[DFT-HSE06] K2AgAuSe2 in P-6m2: lowest Γ-point phonon frequency excluding acoustic modes (imaginary reported as negative) = 34.46 cm^-1
[r2SCAN+rVV10] ordered Ta0.5Nb0.5RuCo in Imm2: volume = 13.8 A^3/atom
[PBEsol+DMFT] Cr8Co in I4/mmm: largest long-lived d-shell local moment in the paramagnetic state = 0.770 μ_B, largest instantaneous d-electron local moment = 1.961 μ_B, mass enhancement factor = 1.605
[PET-OMat-S (machine-learned potential)] Co3Ge in P63/mmc: ΔEf = -0.06 eV per atom
[DFT-r2SCAN] CaZrSeO6 in P312, +1.6% biaxial strain in the (11-20) plane (remark: doubtful): hole effective mass mh* harmonically averaged over directions = 5.588 m₀
[DFT-r2SCAN] MgSb2O6 in P-31m: compression modulus = 132 GPa
[MACE-MPA-0 (machine-learned potential)] Ti2WHf3 in P4/mmm: lowest Γ-point phonon frequency excluding acoustic modes (imaginary reported as negative) = 48.49 cm^-1
[DFT-r2SCAN] Fe2ZrSi2 in I4/mmm: computed bandgap = 0.00 eV
[DFT-HSE06] Al2STe2 in Imm2 (remark: doubtful): hole effective mass mh* harmonically averaged over directions = 0.579 m₀
[HSE06+BSE] CaSiF6 in R-3, -2% uniaxial strain along [0001]: median photon energy of the optical transitions = 13.37 eV
[PET-OMat-S (machine-learned potential)] Ti3Cu4 in I4/mmm, -1.5% strain applied along the [110] axis: volume = 13.9 A^3/atom [experiment: unstrained Ti3Cu4 (I4/mmm): volume 13.86 Å³/atom (diffraction)]
[DFT-PBEsol] MnFe2Sn in P4/mmm: average DOS within approximately ±0.4 eV of the Fermi level = 1.029 states/eV per atom, spin polarization near the Fermi level = -0.39 %, largest on-site spin moment = 2.810 μ_B, magnetocrystalline anisotropy energy E_MCA (positive favors an easy axis) = -0.059 meV atom⁻¹, magneto-crystalline anisotropy energy (MAE) per volume (positive values favour an easy axis) = -0.740 MJ/m³, element-resolved orbital moment for the most magnetic element = 0.023 μ_B
[MACE-MPA-0 (machine-learned potential)] Cd5Zn2Te7 in R3m: volume = 34.7 A^3/atom
[DFT-r2SCAN] BaLa2O4 in Cmcm: longest La bond length in the first coordination shell = 2.564 Å
[DFT-r2SCAN] ordered Sn0.5Si0.5O2 in Cc: min. O–1NN distance = 1.606 Å, longest O bond length in the first coordination shell = 1.640 Å
[TASK] Pb3HgS2Se2 in R3m: electron effective mass = 0.20 m₀
[DFT-PBEsol] Ti3Cr3CN5 in P3m1: average DOS within approximately ±0.4 eV of the Fermi level = 0.631 states/eV per atom, spin polarization near the Fermi level = 32.36 %, largest on-site spin moment = 2.229 μ_B
[SevenNet-l3i5 (machine-learned potential)] Sc7BiO4Se8 in I4mm: volume = 20.0 A^3/atom
[rev-vdW-DF2] ordered MoTe1.75Se0.25 in Cm, (100) plane strained biaxially by -2.4% (remark: doubtful): hole effective mass mh* harmonically averaged over directions = 0.868 m₀
[BLYP] Ba5Hf4O13 in I4/mmm: computed bandgap = 3.63 eV
[PBEsol+DMFT] MnFe3PtNi3 in Imm2, (001) plane strained biaxially by +1%: largest long-lived d-shell local moment in the paramagnetic state = 3.499 μ_B, largest instantaneous d-electron local moment = 3.671 μ_B
[DFT (LDA)] ordered Ga0.6Al0.4P0.8Sb0.2 in R3m (remark: doubtful: it includes the strain energy of another functional's geometry): ΔEf = -0.37 eV per atom
[optB86b-vdW] orthorhombic MnAl6: average DOS within approximately ±0.4 eV of the Fermi level = 0.337 states/eV per atom
[DFT-PBEsol] AlB2-type MoB2, +1% strain applied along the [1-100] axis: average DOS within approximately ±0.2 eV of the Fermi level = 0.487 states/eV per atom, average vF = 6.532 10⁵ m/s, strain energy Es = 1.230 meV atom⁻¹, uniaxial tensile stress (negative in compression) = 4.638 GPa